DFT results

HSE06 hybrid DFT gives (HF)(NOF3) [P21] a computed minimum direct energy gap of 8.01 eV.
Measurements on AlN (P63mc) find a band gap of 5.9 eV (hexagonal, 293 K). HSE06 hybrid DFT predicts that wurtzite AlN has a computed minimum direct energy gap of 5.60 eV.
HSE06 hybrid DFT gives brucite-type Zn(OH)<sub>2</sub> a computed minimum direct energy gap of 4.79 eV.
rev-vdW-DF2 gives GaTeI [P2<sub>1</sub>/c, monoclinic] a computed minimum direct energy gap of 1.55 eV.
In experiments on Cu2ZnSiSe4 (wurtz-stannite, Pmn21), the smallest direct gap is 2.35 eV (300 K). HSE06 hybrid DFT predicts that Cu<sub>2</sub>ZnSiSe<sub>4</sub> [I-42m, tetragonal] has a computed minimum direct energy gap of 1.57 eV.
HSE06+D3 gives Zn(NH<sub>3</sub>)I [C2/m, monoclinic] a computed minimum direct energy gap of 3.24 eV, a ρ of 3.30 g cm⁻³ and an E<sub>compound</sub> − E<sub>competing</sub> phases of 17 meV/atom.
HSE06 hybrid DFT predicts that CsBaBi [Pnma, orthorhombic] has a computed minimum direct energy gap of 1.26 eV, a ρ of 5.21 g cm⁻³ and an E<sub>compound</sub> − E<sub>competing</sub> phases of -55 meV/atom.
HSE06 hybrid DFT predicts that Ga<sub>2</sub>PSe [P-3m1, trigonal] has a computed minimum direct energy gap of 1.27 eV.
r2SCAN+rVV10 predicts that ordered CsBr<sub>1.5</sub>Cl<sub>1.5</sub> [R3m, rhombohedral] has a computed minimum direct energy gap of 2.62 eV.
HSE06 hybrid DFT predicts that BiSbTeS2 [Pnma] has a computed minimum direct energy gap of 1.72 eV.
HSE06 hybrid DFT gives Na<sub>3</sub>BN<sub>2</sub> [Immm, orthorhombic] a computed minimum direct energy gap of 2.59 eV.
HSE06 hybrid DFT gives BeAl<sub>2</sub>S<sub>4</sub> [I-42m, tetragonal] a computed minimum direct energy gap of 4.00 eV.
r2SCAN meta-GGA predicts that CaAc<sub>2</sub>O<sub>3</sub>Te [C2/m, monoclinic] has a computed minimum direct energy gap of 2.84 eV.
Experiment gives MgWO4 (P2/c) an optical gap of 4.17 eV (at an unstated temperature, by ultraviolet–visible spectroscopy, on a sample made by solid-state reaction). HSE06 hybrid DFT gives wolframite-type MgWO<sub>4</sub> a computed minimum direct energy gap of 4.84 eV.
HSE06 hybrid DFT predicts that Ba4BN3H2 [P-3m1] has a computed minimum direct energy gap of 2.59 eV, a ρ of 4.46 g cm⁻³ and an E<sub>compound</sub> − E<sub>competing</sub> phases of 58 meV/atom.
HSE06 hybrid DFT predicts that Li<sub>4</sub>MgWN<sub>4</sub> [Pmmn, orthorhombic] has a computed minimum direct energy gap of 4.33 eV and a computed band gap in the presence of spin-orbit coupling of 4.22 eV.